Within DFT (PBE), Pt2SCl2 in I-4m2, tetragonal (non-spin-polarized) is found to have a mean atomic volume of 24 Å³ per atom.

Within DFT (r2SCAN), Ca2Ni2GaSi3 in Amm2, orthorhombic is found to have a mean atomic volume of 17 Å³ per atom.

BaZn2As2 in P-3m1, trigonal was studied in DFT (PBE), where its mean atomic volume equals 25 Å³ per atom. When BaZn2As2 (Pnma) is measured, the volume is 23.19 Å³/atom (diffraction).

Within hybrid DFT (HSE06), Tm2S3 in Pnma, orthorhombic is found to have a mean atomic volume of 21 Å³ per atom. Measurements on Tm2S3 (R-3c) find a volume of 24.11 Å³/atom (diffraction).